Cd2ZnBeSeTe3 (Amm2, No. 38) by HISS+SOC → V/N 28.2 A^3/atom
PtPd5 (P4/mmm, No. 123) by HSE06 hybrid DFT → V/N 14.9 A^3/atom
LuBr2Cl (P1, No. 1) by optB88-vdW → V/N 31.5 A^3/atom
rocksalt InN, (110)-plane biaxial strain: -0.8% by PET-OMAD-S (machine-learned potential) → V/N 12.4 A^3/atom; vs measured: unstrained InN (P63mc): volume 15.39 Å³/atom (diffraction)
InSbSe3 (Cmc21, No. 36), -3% strain applied along the [100] axis by MACE-MPA-0+D3(BJ) (machine-learned potential) → V/N 26.3 A^3/atom
Ga2In2PAs3 (R3m, No. 160), (10-10)-plane biaxial strain: +3% by GGA-PBEsol → V/N 25.7 A^3/atom
LaHf3 (P-6m2) by r2SCAN+SOC → V/N 24.9 A^3/atom
Cu4Sn (I4/m), -1.6% biaxial strain in the (001) plane by mBEEF → V/N 13.2 A^3/atom
CrV3Zr4Ge4 (C2/m, No. 12), under an applied pressure of 15 GPa by PET-OMAD-S (machine-learned potential) → V/N 14.9 A^3/atom
AlIn3P3N (Pmm2, No. 25) by r2SCAN meta-GGA → V/N 21.1 A^3/atom
AsSeBr (P21/m, No. 11) by PET-MAD-S 1.6+D3(BJ) (machine-learned potential) → V/N 26.7 A^3/atom
TiVSi (I4/mmm, No. 139) by GGA-PBEsol → V/N 14.0 A^3/atom
Tl3Sr2BaS3Cl3 (Cm, No. 8), (001)-plane biaxial strain: -2% by PET-OMAD-S (machine-learned potential) → V/N 30.3 A^3/atom
ZrAlN2 (I41/amd) by GGA-PBEsol → V/N 10.4 A^3/atom
GaCu5 (Cmmm, No. 65) by PET-OMat-S (machine-learned potential) → V/N 12.3 A^3/atom
InCuNiHf (F-43m, No. 216) by rSCAN → V/N 15.5 A^3/atom
CaHgO2 (P63/mmc) by vdW-DF2 → V/N 18.7 A^3/atom
AlBN2 (Pmn21, No. 31) by DFT-LDA → V/N 7.8 A^3/atom
L12 CrPd3 (Pm-3m) by r2SCAN meta-GGA (remark: not the ground state) → V/N 14.7 A^3/atom
Pb7Ge4Si (P3m1, No. 156) by PET-OMat-S (machine-learned potential) → V/N 33.9 A^3/atom
stannite-type SnZnAg2S4 by vdW-DF-C09 → V/N 22.8 A^3/atom
Bi2AsS2 (C2/m, No. 12) by GGA-PBEsol → V/N 24.8 A^3/atom
Zn2MgSe3 (Cmc21, No. 36) by PET-OMat-S (machine-learned potential) → V/N 24.7 A^3/atom
tetradymite-type Sb2SeTe2 (R-3m), at 2 GPa by PBEsol+D3(BJ)-ATM → V/N 27.3 A^3/atom; vs measured: Sb2SeTe2 (R-3m) at ambient pressure: volume 30.32 Å³/atom (302 K, diffraction)